Crystal & Symmetry & System & Functional & Remark & Computed band-gap energy [eV] & measured \\
\hline
Pb2SbNbO6 & Amm2 & +2% biaxial strain in the (010) plane & PBE & - & 1.85 & - \\
CsZnAs$_3$O$_6$ & R3 & - & PBE0@PBE & - & 5.02 & - \\
PtPd$_2$NiGe$_4$ & Pm & (001) plane strained biaxially by -2.25% & PBE & - & 0.00 & - \\
tungsten(IV) sulfide & Pnma & - & r2SCAN & - & 0.00 & WS2 (2H, P63/mmc): band gap = 1.3 eV (indirect) \\
AlB5N6 & P-62m & -4.5% uniaxial strain along [1-100], other dimensions held & r2SCAN+D4 & - & 4.34 & - \\
SnSiO$_4$ & Cmmm & P = 8 GPa & GW (G0W0@PBE) & - & 4.26 & - \\
HfSSe & C2/m & - & PBE0@PBE & - & 2.00 & - \\
HfNb$_3$O$_8$ & Cmmm & - & LAK & - & 0.00 & - \\
24R-carborundum & - & under biaxial strain of +2.4% in the (0001) plane, other dimensions fixed & GFN1-xTB (tight binding) & - & 2.06 & unstrained SiC (24R, R3m): band gap = 2.73 eV (8 K, exciton energy gap) \\
LiInSe2 & Pna21 & -1% biaxial strain in the (010) plane & HSE06@PBE & - & 2.56 & unstrained LiInSe2 (Pna21): band gap = 2.85 eV \\
TaVCN & Pmm2 & -0.75% uniaxial strain along [100] & r2SCAN & - & 0.00 & - \\
PbSi$_5$N$_8$ & Pm & - & HSE06 & - & 2.77 & - \\
H & Cmmm & +1.5% shear strain between [010] and [100] & LDA & - & 7.71 & unstrained H2 (solid, P63/mmc): band gap = 15.0 eV (solid molecular hydrogen) \\
WTeSe & - & 2D sheet, in-plane ε$_{xx}$ = ε$_{yy}$ = +0.75% & GLLB-SC & - & 1.86 & - \\
niobium(IV) selenide & - & 2D sheet, in-plane ε$_{xx}$ = ε$_{yy}$ = -0.5% & LDA & - & 0.00 & - \\
BeZn$_3$S$_4$ & R3m & - & PBE0 & - & 4.60 & - \\
alpha-caustic soda & Cmcm & -1.5% strain applied along the [010] axis & PBE & - & 2.90 & - \\
Ge$_5$Si$_{11}$ & Pm & (001) plane strained biaxially by -1% & PBE0@PBE & - & 1.53 & - \\
GeSi$_3$ & P$\bar{4}$m2 & (001) plane strained biaxially by -1.5% & GW (G0W0@PBE) & - & 0.69 & - \\
VPtS$_2$Se$_2$ & C2/m & - & r2SCAN+rVV10 & - & 0.00 & - \\
GeCrTe3 & - & sheet & r2SCAN & - & 0.67 & - \\
KLaSiS$_4$ & P2$_1$/m & - & HSE06@PBE & - & 3.79 & - \\
rock-salt AgCl & Fm-3m & - & LDA & - & 0.62 & band gap = 3.25 eV \\
SnCdSSe & - & 2D sheet & HSE06 & doubtful & 0.86 & - \\
SiGe & P3m1 & under uniaxial strain of +3.6% in the [11$\bar{2}$0] direction, other dimensions fixed & PBE0 & - & 1.34 & Si0.5Ge0.5 (alloy, amorphous): optical gap = 1.45 eV (film, hydrogenated a-Si,Ge:H, about 50 at.% Ge, glow discharge, Tauc plot) \\
WMo$_3$Se$_8$ & P$\bar{6}$m2 & - & HSEsol & - & 1.29 & - \\
PtNi$_2$ & I4/mmm & keeping the FeNi$_2$ lattice & PBEsol & - & 0.00 & - \\
InGaO$_3$ & R$\bar{3}$ & - & GW (G0W0@PBE) & - & 2.75 & InGaO3 (β-Ga2O3 type, C2/m): band gap = 3.3 eV (approximate) \\
Hf$_3$SnS$_8$ & P$\bar{3}$m1 & - & HSE06@PBE & - & 1.75 & - \\
SrTi2ZrO6 & R32 & - & LDA & - & 0.00 & - \\
HfTi$_3$Si$_4$ & Pmmm & (010) plane strained biaxially by +4.5% & RPBE & - & 0.00 & - \\
Sc$_5$BN$_6$ & R32 & - & r2SCAN+rVV10 & - & 2.00 & - \\